Computed values

* InAlO3 (R3c), +1% biaxial strain in the (0001) plane: PBE lattice constant a 5.251 Å, lattice constant c 13.43 Å, density 5.899 g/cm³, mean distance to the nearest neighbour 1.962 Å, shortest distance from In to its first shell of neighbours 2.140 Å, longest distance from In to its first shell of neighbours 2.310 Å
* Sn₂Au (Fm3̄m): PBEsol volume 24.8 Å³ per atom [measured: Sn2Au (Pbca): volume 23.72 Å³/atom (diffraction)]
* Al₃P₂As (Imm2): PBEsol hole mass (harmonic mean over directions) 0.309 m_e
* WO2 (P42/mnm), on the lattice of CrO2: PBE density of states within about 0.2 eV of the Fermi level 0.556 states/eV per atom
* ordered WSe₁.₅S₀.₅, two-dimensional crystal: PBE mean in-plane Young's modulus of the sheet 122.6 N/m
* PbCaF₄ (R3̄m): WC hole mass (harmonic mean over directions) 4.636 m_e, shear modulus (Hill average) 27.58 GPa, Young's modulus (Hill average) 74.77 GPa, elastic constant C11 114.9 GPa, elastic constant C12 66.85 GPa
* LaYAl2O6 (R32): SCAN (remark: doubtful: it includes the strain energy of another functional's geometry) energy of formation -3.71 eV per atom
* Ti₃MnO₇ (P2₁/m): PBE+U volume 12.0 Å³ per atom
* Ga₂Ag₃Fe₃ (Pmmm): PBE density of states within about 0.2 eV of the Fermi level 0.729 states/eV per atom, spin polarisation near the Fermi level -44.62 %, largest spin moment on one atom 2.600 μB
* Sn₃TiS₅Se₃ (P3m1), +1.2% uniaxial deformation along [11̄00]: PBE+D3(BJ) uniaxial stress, positive in tension 1.280 GPa
* MgCdSSe (P3m1): GW (G₀W₀@PBE) theoretical band gap 2.24 eV
* ZrSe₂, two-dimensional crystal: rSCAN electron affinity 5.20 eV
* Ca₂Ge₂Se₃Te₃ (Cm): PBEsol volume 27.6 Å³ per atom
* Ir₂AgNi (P4mm): SevenNet-0 (machine-learned potential) lowest optical phonon at the zone centre (negative if imaginary) 81.69 cm⁻¹
* RuNbN₂ (P6̄): MACE-MPA-0 (machine-learned potential) elastic constant C11 154.1 GPa, elastic constant C12 388.3 GPa, elastic constant C13 153.6 GPa, elastic constant C33 340.7 GPa, elastic constant C44 26.40 GPa
* cubic LaAlO3 (Pm-3m): PBE lattice constant a 3.817 Å, density 6.387 g/cm³, mean distance to the nearest neighbour 2.067 Å, shortest distance from O to its first shell of neighbours 1.908 Å, longest distance from O to its first shell of neighbours 1.908 Å [measured: a = 3.79 Å (perovskite, cubic perovskite cell); LaAlO3 (rhombohedral perovskite, R-3c): density 6.51 g/cm³]
* Zr₂Pb₄Sb₂O₁₃ (Imm2), P = 6 GPa: PBEsol volume 13.9 Å³ per atom
* Sb2Te3, sheet, +1% biaxial strain in its plane: r2SCAN ionization potential 5.19 eV
* Ga₂InScO₆ (R3), +1% (0001) biaxial strain: PBE mean electron mass 0.27 electron masses
* Na₅In₃O₄ (C2/m): PBEsol mean distance from the Na site to its 2 nearest neighbours 2.390 Å
* CuO (P4₂/mmc), +2.4% uniaxial deformation along [001]: CHGNet 0.3.0 (machine-learned potential) volume 11.2 Å³ per atom [measured: unstrained CuO (C2/c): volume 9.85 Å³/atom (diffraction)]
* W₃NbS₈ (Pmm2), biaxially strained by +1% in the (010) plane, cell otherwise fixed: PBE+D3(BJ) energy relative to the unstrained cell 2.921 meV/atom, mean in-plane stress, positive in tension 2.742 GPa
* Si₈C₇Ge (Pm), biaxially strained by +2% in the (100) plane, cell otherwise fixed: PBE density of states within about 0.4 eV of the Fermi level 0.073 states/eV per atom, energy relative to the unstrained cell 12.20 meV/atom, mean in-plane stress, positive in tension 8.169 GPa
* CdF₂ (P4₂/mnm): PBE+D3(BJ) energy of formation -2.16 eV per atom [measured: CdF2 (Fm-3m): formation enthalpy -700.4 kJ/mol (298 K, fluorine bomb calorimetry)]